Simulation summary

| Crystal | Symmetry | observed | Functional | E_f [eV per atom] |
|---|---|---|---|---|
| CoVSi2 | P4/mmm | - | PBE | -0.33 |
| LiCuO | Cmcm | LiCuO (I4/mmm): formation enthalpy = -391.9 kJ/mol, or -1.354 eV/atom (powder, 298 K, oxide melt drop solution calorimetry) | LDA | -1.23 |
| CuVAsO6 | Cc | - | PBEsol | -1.46 |
| Au2AgInSn4 | P2/m | - | PBEsol | -0.09 |